formula & space group & case & method & remark & result & experiment \\
\hline
orthorhombic PtSi & - & - & r2SCAN & - & formation energy -0.69 eV per atom & formation enthalpy -120 kJ/mol, or -0.62 eV/atom (298.15 K) \\
hexagonal NbSiC2 & P63mc, hexagonal & at 10 GPa & optB88-vdW & - & density of states within about 0.2 eV of the Fermi level 0.452 states/eV per atom & - \\
rhombohedral TaWB2 & R-3m, rhombohedral & - & PBE & - & volume 11.6 Å³ per atom & - \\
WMo3Se8 & Imm2 & - & PBEsol & doubtful: it includes the strain energy of another functional's geometry & formation energy -0.68 eV per atom & - \\
ordered MoS1.5Se0.5 & - & two-dimensional crystal & rSCAN & doubtful & electron affinity 4.59 eV & - \\
trigonal ordered Sn0.5Si0.125Ge0.375 & P3m1, trigonal & - & PET-MAD-S 1.6 (machine-learned potential) & - & volume 28.7 Å³ per atom & - \\
SnSi7C8 & Cm & at 9 GPa & PBEsol & - & volume 10.6 Å³ per atom & - \\
tetragonal GaBP2 & P-4m2, tetragonal & - & PET-OMAD-S (machine-learned potential) & - & formation energy -0.22 eV per atom & - \\
alabandite (MnS) & - & on the lattice of MnSe & PBEsol & - & calculated band gap 0.00 eV & - \\
zinc-blende AlAs & - & +1.6% biaxial strain in the (110) plane, other dimensions held & PBE & - & calculated smallest direct gap 1.433 eV & unstrained AlAs (F-43m): smallest direct gap 3.02 eV \\
trigonal Fe5CoSe6 & P-3m1, trigonal & +1.5% uniaxial strain along [11-20] & PBE & - & mean transverse strain -0.434 % & - \\
cubic MnFe2Si & Fm-3m, cubic & - & PBE & - & net magnetic moment 0.75 μB per atom & saturation moment per atom 0.4625 μB (2 K, spontaneous magnetization) \\